First-principles data

[r²SCAN+rVV10] platinum tetrafluoride (PtF4) in Fdd2, no. 43: shear modulus of elasticity = 22 GPa, modulus of elasticity = 57 GPa
[DFT-r2SCAN] Be3SiO5 in Cmc21: shear modulus of elasticity = 101 GPa, modulus of elasticity = 256 GPa
[DFT-r2SCAN] theta-tantalum nitride in P-6m2, no. 187: shear modulus of elasticity = 258.1 GPa, modulus of elasticity = 625 GPa [experimental value: TaN (hcp): Young's modulus 575.6 GPa]
[DFT-PBE] Ti2CS in P63/mmc: shear modulus of elasticity = 133 GPa, modulus of elasticity = 321 GPa [experimental value: shear modulus 125 GPa (hexagonal 211 MAX phase, ceramic, 300 K, ultrasonic echo-pulse), Young's modulus 292 GPa (hexagonal MAX phase, polycrystal, 298 K, sound velocities)]
[r²SCAN+rVV10] rubidium hexafluorozirconate (Rb2ZrF6) in P-3m1, no. 164: shear modulus of elasticity = 17 GPa, modulus of elasticity = 44 GPa
[DFT-r2SCAN] C2 Ca1 O6 Zn1 in I-42d, no. 122: shear modulus of elasticity = 27 GPa, modulus of elasticity = 73 GPa
[DFT-r2SCAN] Be5 Li1 Ni1 in P-6m2, no. 187: shear modulus of elasticity = 104 GPa, modulus of elasticity = 239 GPa
[r²SCAN+rVV10] Br4 Hg1 Tl2 in P2_1, no. 4: shear modulus of elasticity = 5 GPa, modulus of elasticity = 14 GPa